First-principles data

BaPbSe6Sn2 (space group #123) by GGA-PBE -> DOS within ~0.2 eV of EF 0.406 states/eV per atom
BrF2NY2 (space group #187), at 1.5 GPa by HSE06@PBE -> theoretical bandgap energy 4.06 eV
Bi2GaTl (space group #115) by LDA (remark: doubtful) -> DOS within ~0.2 eV of EF 0.303 states/eV per atom
Se6Te2Ti3Zr (space group #6) by LDA -> DOS within ~0.4 eV of EF 0.362 states/eV per atom
tetragonal HfO2 by GGA-PBEsol (remark: doubtful) -> static εr 61.4; vs experiment: HfO2 (phase not stated): static permittivity 25 (gate dielectric)
C5Hf2Nb2Ta (space group #12) by GGA-PBEsol -> volume per atom 11.4 Å^3/atom
LaBiAl2O6 (space group I-42m), -0.75% biaxial strain in the (001) plane by GGA-PBE -> elastic strain energy 1.297 meV/atom, average in-plane normal stress (+ tensile, − compressive) -2.287 GPa
MoS2, sheet, -0.8% uniaxial strain in its plane, at right angles to a shortest lattice vector by LDA -> ionization energy 6.08 eV
NbReS4, sheet by r²SCAN (remark: doubtful: it includes the strain energy of another functional's geometry) -> formation energy per atom -0.98 eV per atom
V3S4 (space group P63/m), -0.8% uniaxial strain along [11-20] by r²SCAN -> volume per atom 16.5 Å^3/atom; vs experiment: unstrained V3S4 (P63/m): volume 16.99 Å³/atom (295 K, diffraction)
Ge by rev-vdW-DF2 -> volume per atom 24.2 Å^3/atom; vs experiment: volume 22.63 Å³/atom (298 K, diffraction)
GaInO6Y2 (space group #187) by MACE-MPA-0 (machine-learned potential) -> C44 85.33 GPa, Poisson's ratio (Voigt–Reuss–Hill average) 0.322, isotropic aggregate VP 6.574 km/s, polycrystalline transverse sound velocity 3.372 km/s, ΘD (elastic) 469.6 K